rock-salt TbSe (Fm-3m): calculated and measured properties

Lattice constant a
- calculated, PBEsol: 5.74 Å
- lab: 5.74 Å (NaCl type)
- lab: 5.741 Å (NaCl type)
- lab: 5.744 Å (NaCl type, 298 K)

Volume
- calculated, PBEsol: 23.63 Å³/atom
- calculated, r²SCAN: 23.95 Å³/atom
- calculated, r²SCAN+rVV10: 23.75 Å³/atom
- calculated, MACE-MPA-0 (machine-learned potential): 24.17 Å³/atom
- calculated, TPSS: 24.64 Å³/atom
- lab: 23.65 Å³/atom (diffraction)